Calculated properties

Task: estimate the r2SCAN+U result for CoZrCl$_5$F in P1.
Answer: formation enthalpy -2.0 eV/atom

Task: estimate the HSE result for CsRaCl$_3$ in Pnma.
Answer: calculated minimum direct band gap 6.13 eV

Q: What does r²SCAN give for KMoSn$_3$ in Pm$\bar{3}$m?
A: The average volume per atom is 30 Å^3/atom.

Q: What does r²SCAN give for SrEuPt2P2 in P-3m1?
A: The calculated VBM–CBM gap is 0.0 eV.

Task: estimate the r2SCAN+rVV10 result for C-type aluminium metaphosphate.
Answer: average volume per atom 11 Å^3/atom
Experimentally, AlP3O9 (Cc) has a volume of 11.39 Å³/atom (diffraction).

Task: estimate the r²SCAN result for Sc3CoRuGa4 in P-6 (remark: the magnetic order is undecided).
Answer: net magnetic moment μ 0.0 μ_B/atom

Task: estimate the r²SCAN result for CrReRuP in I$\bar{4}$ (nonmagnetic calculation).
Answer: compression modulus 300 GPa

Task: estimate the r²SCAN result for BaThS6 in Pm-3.
Answer: Debye-averaged speed of sound 3.22 km/s, longitudinal sound velocity along the fastest direction 4.88 km/s, slowest speed of sound in any crystal direction 2.87 km/s, polycrystalline specific acoustic impedance ρv_L 25.2 MRayl and amorphous limit of the lattice thermal conductivity at 300 K from the Cahill model 0.69 W m⁻¹ K⁻¹

Task: estimate the r²SCAN result for NbFe$_4$As$_2$ in P4$_2$/mnm.
Answer: highest magnetic moment on any atom 2.53 μ_B, saturation magnetisation μ_0M_s 1.20 T, magnitude of the spin polarisation of the Fermi-level density of states 40 % and ferromagnetic stabilization energy relative to the lowest competing magnetic order 32.2 meV per magnetic atom

Task: estimate the LAK result for Ca$_2$MgP$_2$ in Ibam.
Answer: crystallographic density D$_x$ 2.34 g/cm^3

Q: What does HSEsol give for AgGaSiS$_4$ in I$\bar{4}$?
A: The average volume per atom is 21 Å^3/atom.

Task: estimate the r2SCAN+U result for MnBO3 in C2/c.
Answer: calculated VBM–CBM gap 0.5 eV

Task: estimate the r2SCAN+D4 result for Cu2Sb2Si2O11 in C2/m.
Answer: average volume per atom 15 Å^3/atom

Q: What does r²SCAN give for L21 Cu2ErIn (remark: 4f moments left out)?
A: The net magnetic moment μ is 0.0 μ_B/atom.

Task: estimate the rev-vdW-DF2 result for rhombohedral antimony(III) iodide.
Answer: average volume per atom 41 Å^3/atom
When it is measured, the volume is 42.20 Å³/atom (diffraction).

Q: What does GGA-PBE give for nickel monohydride (NiH) in Pm$\bar{3}$m?
A: The formation enthalpy is 0.0 eV/atom.
Experimentally, NiH (Fm-3m) has a formation enthalpy of -4.4 kJ/mol.